{"formula": "Al3 Pd2 Y1", "sg": "P6/mmm", "case": "(20-21) slab", "xc": "r²SCAN", "work function [eV]": 4.07}
{"formula": "Ge4 Sc5", "sg": "Pnma", "case": "(1 0 0) slab", "xc": "r²SCAN", "surface energy [J/m²]": 1.36}
{"formula": "Cu5 Er4 K3 Te10", "sg": "Pmn21", "xc": "r2SCAN+rVV10", "volume [Å³ per atom]": 27.9}
{"formula": "Be15 S8 Se8 Sn1", "sg": "Cm", "case": "no spin", "xc": "r2SCANh", "density [g/cm³]": 3.58}
{"formula": "Mg1 N2 Ti1", "sg": "P63/mmc", "case": "(10-10) slab", "xc": "r²SCAN", "surface energy [J/m²]": 2.41}
{"formula": "B6 Na1 Nb1 O18 Sr6", "sg": "R-3", "xc": "r²SCAN", "density [g/cm³]": 4.10, "energy above competing phases [meV/atom]": 22, "cohesive energy [eV/atom]": 6.29}
{"formula": "Hg1 Mg5 O6", "sg": "C2/m", "case": "atoms: as cut", "xc": "G₀W₀@r2SCAN", "calculated band gap by G0W0 [eV]": 3.93}
{"formula": "NiPdTe", "sg": "Pnma", "case": "(100) surface, no spin", "xc": "GGA-PBEsol", "surface energy [J/m²]": 0.95}
{"formula": "C3 Ca2 Na2 O9", "sg": "Amm2", "xc": "r2SCAN+rVV10", "volume [Å³ per atom]": 11.8, "lab value": "volume = 12.26 Å³/atom (293 K, diffraction)"}
{"formula": "ordered BeTe0.5Se0.5", "sg": "I-42d", "xc": "r²SCAN", "net moment [μB per atom]": 0.00}
{"formula": "In2Si2O7", "sg": "C2/m", "xc": "the study of doping limits (r2SCAN, against HSE06's band edges)", "n-type doping limit below the conduction-band bottom [eV]": -0.70, "p-type doping limit above the valence-band top [eV]": 1.40}
{"formula": "O3 Sr1 Zn2", "sg": "Immm", "xc": "HSE", "calculated band gap [eV]": 2.98}
{"formula": "HgCd2S3", "sg": "Cc", "xc": "the study of doping limits (r2SCAN+rVV10, against HSE06's band edges)", "n-type doping limit below the conduction-band bottom [eV]": -0.50, "p-type doping limit above the valence-band top [eV]": 0.18}
{"formula": "tetragonal LaVO4", "sg": "I41/amd", "case": "(1 0 0) slab", "xc": "r²SCAN", "remark": "on (100), next to La and O", "barrier to splitting adsorbed H2 in r2SCAN [eV]": 1.76, "barrier to splitting gaseous H2 in r2SCAN [eV]": 1.655, "energy of H2's fragments side by side in r2SCAN [eV]": 1.39, "transition-state energy for splitting H2 in r2SCAN [eV]": 1.66}
{"formula": "Nb2 O11 Sb4", "sg": "P-1", "xc": "r²SCAN", "net moment [μB per atom]": 0.00}
{"formula": "Sr3SnO4", "sg": "Pmn21", "xc": "r²SCAN", "energy of a vacancy of O in a face [eV]": 4.90}
{"formula": "Nb5 W4", "sg": "I4/mmm", "xc": "r²SCAN", "bulk modulus [GPa]": 229}
{"formula": "Al1 C2 Th2", "sg": "I4/mmm", "case": "(1 0 5) slab", "xc": "RPBE", "adsorption energy of O by RPBE [eV]": -3.21}
{"formula": "Co1 Ga2 Ni1", "sg": "P4/mmm", "case": "(1 0 3) slab", "xc": "r²SCAN", "work function [eV]": 4.52}
{"formula": "Pt1 Zn5 Zr1", "sg": "P4/mmm", "xc": "r²SCAN", "bulk modulus [GPa]": 114}
{"formula": "Ag8 Hg16 In7 Mo1 Se32", "sg": "P1", "xc": "r2SCAN+rVV10", "density [g/cm³]": 6.94, "energy above competing phases [meV/atom]": 69, "cohesive energy [eV/atom]": 2.63, "states at Fermi level [per eV per atom]": 0.05}
{"formula": "Sn5 Te6", "sg": "R-3m", "xc": "r2SCAN+rVV10", "density [g/cm³]": 6.42, "energy above competing phases [meV/atom]": -4, "cohesive energy [eV/atom]": 3.17, "states at Fermi level [per eV per atom]": 0.43}
{"formula": "Al1 Fe7", "sg": "I4/mmm", "case": "(0 0 1) slab", "xc": "r²SCAN", "adsorption energy of whole N2 in r2SCAN [eV]": -0.67}
{"formula": "Al1 Te1 Y2", "sg": "Cmcm", "case": "neutral missing Al atom, Al-rich", "xc": "r2SCAN+rVV10", "defect formation energy [eV]": 2.50}